Simulation summary

Crystal, Symmetry, Case, Functional, Result, expt.
Ga3As2Sb, P3m1, -, PBEsol, "c44 33.24 GPa; Poisson's ratio (Hill) 0.254; empirically estimated Vickers hardness 5.466 GPa; polycrystalline longitudinal sound velocity 4.507 km s⁻¹; speed of sound (shear waves, polycrystal) 2.589 km s⁻¹; Debye temperature from elastic constants 294.2 K", -
ZrCo4Al8, I4/mmm, -, SevenNet-0 (machine-learned potential), c44 35.40 GPa, -
AlN, -, -, PET-MAD-S 1.6 (machine-learned potential), "c44 117.7 GPa; Poisson's ratio (Hill) 0.231; empirically estimated Vickers hardness 19.10 GPa; polycrystalline longitudinal sound velocity 10.51 km s⁻¹; speed of sound (shear waves, polycrystal) 6.220 km s⁻¹; Debye temperature from elastic constants 939.5 K", "C44 118 GPa, Poisson's ratio 0.25 (hexagonal, ceramic), Vickers hardness 1225 kgf/mm², or 12.01 GPa (hexagonal), longitudinal speed of sound 10.4 km/s, transverse speed of sound 6333 m/s (wurtzite), Debye temperature 966 K (single crystal, from elastic constants, average of measured single-crystal elastic constants)"
Ge₂Hf₂IP, P4mm, at the lattice parameters of Hf₂Si₂PI, PET-OMat-S (machine-learned potential), c44 54.62 GPa, -
Zn3SeTe2, P63mc, -, SevenNet-l3i5 (machine-learned potential), c44 17.41 GPa, -
MoNbRu₆, P4/mmm, -, PET-OMat-S (machine-learned potential), "c44 171.9 GPa; Poisson's ratio (Hill) 0.296; polycrystalline longitudinal sound velocity 6.213 km s⁻¹; speed of sound (shear waves, polycrystal) 3.343 km s⁻¹; Debye temperature from elastic constants 455.0 K", -
AgNNa₂, P4/mmm, -, PET-OMat-S (machine-learned potential), "c44 7.15 GPa; Poisson's ratio (Hill) 0.292; polycrystalline longitudinal sound velocity 4.231 km s⁻¹; speed of sound (shear waves, polycrystal) 2.295 km s⁻¹; Debye temperature from elastic constants 264.1 K", -
Ca₃SeTe₂, P6̄m2, -, PET-OMat-S (machine-learned potential), "c44 20.85 GPa; Poisson's ratio (Hill) 0.259; polycrystalline longitudinal sound velocity 4.108 km s⁻¹; speed of sound (shear waves, polycrystal) 2.342 km s⁻¹; Debye temperature from elastic constants 246.8 K", -